Calculated properties

HSE06 gives Zn2Pb2Bi3As (No. 5) an energy of formation of 0.05 eV per atom. HSE06 predicts that Sc2PdAu (No. 123) has a volume of 18.8 Å³ per atom. PET-OMat-S+D3(BJ) (machine-learned potential) predicts that half-Heusler NbRuSb (No. 216) has an energy of formation of -0.38 eV per atom. LAK gives Si2GeC (No. 8) an energy of formation of 0.97 eV per atom. PBEsol gives ordered CaMg2Te0.5S2.5 (No. 12) an energy of formation of -1.58 eV per atom. SevenNet-0 (machine-learned potential) gives BeZnHg4TeSe5 (No. 8) a transverse speed of sound in a polycrystal of 1.404 km/s and an elastic Debye temperature of 155.3 K. ωB97X predicts that ordered RbAgSe0.5Te0.5 (No. 187) (-1% (10-10) biaxial strain) has a calculated smallest direct gap of 4.747 eV. CAM-B3LYP predicts that Li2MgThTe4 (No. 10) (remark: without LO-TO splitting) has a top optical phonon of 242 cm⁻¹. r2SCAN+D3(BJ) gives ordered InI0.5Br0.5 (No. 2) (remark: doubtful: it relaxed to a cell whose proportions differ from the given one's by over 8%) a bulk modulus of 14 GPa. HSE06 gives AgZrZn2 (No. 123) an energy of formation of -0.17 eV per atom. MACE-MPA-0+D3(BJ) (machine-learned potential) predicts that Al3As2Sb (No. 44) has a shear modulus (Hill average) of 31.34 GPa, a Young's modulus (Hill average) of 82.83 GPa, a Poisson's ratio (Hill average) of 0.321, a Vickers hardness (empirical estimate) of 4.732 GPa, a longitudinal speed of sound in a polycrystal of 5.461 km/s and a transverse speed of sound in a polycrystal of 2.802 km/s. r2SCAN+D3(BJ)-ATM predicts that Ba3SrTa2O9 (No. 164) has a volume of 15.4 Å³ per atom. When Ba3SrTa2O9 (P63/mmc) is measured, the volume is 16.34 Å³/atom (diffraction). rVV10+SOC gives LaMnAs (No. 129) a net moment of 0.36 μB per atom. MACE-MPA-0 (machine-learned potential) predicts that ZrVNbN3 (P3m1) has an energy of formation of -1.19 eV per atom. LDA predicts that SnSi5 (No. 44) has an energy of formation of 0.07 eV per atom. r2SCAN+SOC predicts that LaTiN2 (No. 166) has an energy of formation of -1.55 eV per atom.